How well do first-principles methods describe L21 PrAu2In?

### Volume
| source | value | notes |
|---|---|---|
| PET-OMat-S (machine-learned potential) | 23.09 Å³/atom | calculated |
| LDA+U | 21.12 Å³/atom | calculated |
| DFT (PBEsol) | 21.45 Å³/atom | calculated |
| r2SCAN meta-GGA | 22.62 Å³/atom | calculated |
| lab | 21.95 Å³/atom | diffraction |

### Lattice constant a
| source | value | notes |
|---|---|---|
| DFT (PBEsol) | 7.001 Å | calculated |
| lab | 7.055 Å | - |